formula; space group; system; functional; remark; result; expt.
hexagonal Ga2S3; P61; at 600 K; r²SCAN; -; "median free path (heat carriers) 71 nm; median speed (heat carriers) 2.4 km/s; median lifetime (heat carriers) 20 ps"; -
GaZn2CuTe4; I-42m; p-type transport; r²SCAN + spin-orbit coupling; The undoped crystal's own electrons and holes change the coefficient by 10 μV/K or more up to 10¹⁸ per cm³ at 900 K, and the second set's often at heavier doping and lower temperature too. Those values hang on the gap, and on giving electrons and holes the same relaxation time. r2SCAN usually makes a gap too narrow. HSE06 gives these bands a gap of 1.54 eV; "Seebeck coefficient at 600 K (doping 1e+18 per cm³) 545 μV/K; Seebeck coefficient at 600 K (doping 1e+19 per cm³) 349 μV/K; Seebeck coefficient at 600 K (doping 1e+20 per cm³) 170 μV/K; Seebeck coefficient at 600 K (doping 1e+21 per cm³) 63 μV/K"; -
Dy2VO5; P21/c; -; HSE06; -; "electronic permittivity 3.97; refractive index 1.99; birefringence 0.134; reflectance below the gap 0.110; electronic polarisability 12.8 Å³ per formula unit"; -
BaRhRuO6; P312; at 300 K; r²SCAN; -; "median speed (heat carriers along the best direction) 2.1 km/s; median lifetime (heat carriers along the best direction) 6.4 ps"; -
InHgCuTe3; Cm; conduction electrons; r²SCAN + spin-orbit coupling; The undoped crystal's own electrons and holes change the coefficient by 10 μV/K or more up to 10¹⁸ per cm³ at 300 K, up to 10¹⁸ at 600 K and up to 10¹⁹ at 900 K, and the second set's often at heavier doping and lower temperature too. Those values hang on the gap, and on giving electrons and holes the same relaxation time. r2SCAN usually makes a gap too narrow. HSE06 gives these bands a gap of 0.34 eV; "Seebeck coefficient at 600 K (doping 1e+18 per cm³) -76 μV/K; Seebeck coefficient at 600 K (doping 1e+19 per cm³) -94 μV/K; Seebeck coefficient at 600 K (doping 1e+20 per cm³) -109 μV/K"; -
NdNaS2; R-3m; -; r²SCAN; -; "mean on site force constant (Na) 28 N/m; mean on site force constant (Nd) 134 N/m; mean on site force constant (S) 90 N/m"; -
cubic sodium tungstate; -; -; r²SCAN; -; volume 13.4 Å³ per atom; volume 13.59 Å³/atom (298 K, diffraction)
CuAsO4; C2/m; -; r²SCAN and r²SCAN+rVV10; -; static permittivity 12.7; -
filled skutterudite Fe4LaP12; -; -; r²SCAN; -; "mean on site force constant (La) 125 N/m; mean on site force constant (Fe) 289 N/m; mean on site force constant (P) 198 N/m"; -
FeCo; Fd-3m; -; r²SCAN; without LO-TO splitting; top optical phonon 271 cm⁻¹; -
BiSrBaSbO6; R3; -; r²SCAN; -; "strongest Raman line 680 cm-1; strongest Raman line percent of area 51; strongest Raman line efficiency 850 ×10⁻⁹ per cm per sr; total Raman efficiency 1700 ×10⁻⁹ per cm per sr; mean electronic permittivity 4.76"; -
BaSe2S; P-421m; at a temperature of 300 K; r²SCAN+rVV10; -; "lattice thermal conductivity (a) 1.4 W/(m K); lattice thermal conductivity (b) 1.4 W/(m K); lattice thermal conductivity (c) 1.3 W/(m K)"; -